Calculated properties

Calculations on SnSiO₄ in Cc with mBJ (remark: doubtful) yield a harmonic average of the effective mass of holes over crystal directions of 5.234 m0. Calculations on Li₅SbO in F4̄3m with r2SCAN meta-GGA yield a harmonic average of the effective mass of holes over crystal directions of 0.326 m0. With DFT (PBEsol), we obtain for Y2TaNbO8 in C2 (-0.75% biaxial strain in the (100) plane) a harmonic average of the effective mass of holes over crystal directions of 1.868 m0, an elastic strain energy of 1.521 meV per atom and a mean in-plane stress σ_∥ (positive = tensile) of -2.412 GPa. Calculations on a 2D form of WSeTe with DFT-LDA yield a harmonic average of the effective mass of holes over crystal directions of 0.529 m0. With DFT (PBE), we obtain for Al₂SbAs in P4̄m2 a harmonic average of the effective mass of holes over crystal directions of 0.179 m0, a modulus of rigidity (Hill average) of 33.55 GPa, a Hill Young's modulus E_H of 84.16 GPa, a stiffness matrix element C11 of 107.9 GPa and a stiffness matrix element C12 of 21.99 GPa. With vdW-DF-cx, we obtain for NaZnCO₃F in P6̄m2 (remark: doubtful) a harmonic average of the effective mass of holes over crystal directions of 2.518 m0. Calculations on InScSi2O7 in C2 with PW91 yield a harmonic average of the effective mass of holes over crystal directions of 2.314 m0. Calculations on LaBiAl2O6 in R32 (+1.5% biaxial strain in the (0001) plane, other dimensions held) with DFT (PBE) yield a harmonic average of the effective mass of holes over crystal directions of 1.812 m0, an elastic strain energy of 6.380 meV per atom and a mean in-plane stress σ_∥ (positive = tensile) of 6.371 GPa. With GLLB-SC, we obtain for SbTiNbO6 in P-1 a harmonic average of the effective mass of holes over crystal directions of 1.328 m0. With DFT (PBE), we obtain for half-Heusler TaFeSb a harmonic average of the effective mass of holes over crystal directions of 0.959 m0. Calculations on CsTlPtCl₃Br₃ in R3m with r2SCAN meta-GGA (remark: doubtful) yield a harmonic average of the effective mass of holes over crystal directions of 1.548 m0. Calculations on the magnesium zinc oxide MgZnO₂ in P3m1 (+2% biaxial strain in the (10-10) plane) with DFT (PBEsol) (remark: doubtful) yield a harmonic average of the effective mass of holes over crystal directions of 0.731 m0. Calculations on CdZnSSe in P3m1 (on the lattice of HgZnSSe) with DFT (PBEsol) yield a harmonic average of the effective mass of holes over crystal directions of 0.289 m0. With DFT (PBE), we obtain for TiO₂-B (+3.6% uniaxial strain along [010]) a harmonic average of the effective mass of holes over crystal directions of 3.365 m0, an elastic strain energy of 10.38 meV per atom and a tension-positive uniaxial stress of 7.689 GPa. In the lab, unstrained TiO2 (anatase, I41/amd) shows a hole mass of 0.8 m_e (298 K). With TPSS, we obtain for ScGe₂TaO₆ in Fm3̄m (remark: doubtful) a harmonic average of the effective mass of holes over crystal directions of 1.570 m0. With PBE+D3(BJ), we obtain for Be₄I₅Br₃ in P1 (-0.5% biaxial strain in the (001) plane) (remark: doubtful) a harmonic average of the effective mass of holes over crystal directions of 2.630 m0. With DFT (PBEsol), we obtain for GeSi₅C₆ in P3m1 (on the lattice of SnSi5C6) a harmonic average of the effective mass of holes over crystal directions of 0.573 m0. Calculations on monoclinic NiWO₄ with PW91 yield a harmonic average of the effective mass of holes over crystal directions of 2.357 m0 and a largest local spin magnetic moment μ_spin of 1.552 μ_B. Experiment gives it an ordered moment of 2.25 μB (for Ni, by neutron diffraction, on a single crystal). With r2SCAN meta-GGA, we obtain for KLaZr2O6 in I-42m (-1.2% biaxial strain in the (001) plane) a harmonic average of the effective mass of holes over crystal directions of 1.339 m0, an elastic strain energy of 4.000 meV per atom and a mean in-plane stress σ_∥ (positive = tensile) of -3.655 GPa. With DFT-LDA, we obtain for WMoTeSe₃ in P1 a harmonic average of the effective mass of holes over crystal directions of 1.084 m0. Calculations on the lead zirconium titanium oxide Pb₂ZrTiO₆ in Pmm2 (+2.4% biaxial strain in the (010) plane) with r2SCAN+rVV10 (remark: doubtful) yield a harmonic average of the effective mass of holes over crystal directions of 0.599 m0. Calculations on the tin platinum sulfide SnPtS₄ in P3̄m1 with PBE+D3(BJ) yield a harmonic average of the effective mass of holes over crystal directions of 1.317 m0, a modulus of rigidity (Hill average) of 28.99 GPa, a Hill Young's modulus E_H of 71.58 GPa, a stiffness matrix element C11 of 165.1 GPa and a stiffness matrix element C12 of 47.36 GPa. Calculations on HfSiO₄ in P6̄m2 (-4.5% biaxial strain in the (0001) plane, other dimensions held) with AM05 yield a harmonic average of the effective mass of holes over crystal directions of 1.882 m0. Calculations on the scandium indium nitride Sc₂InN₃ in P3̄m1 with DFT (PBEsol) yield a harmonic average of the effective mass of holes over crystal directions of 0.396 m0.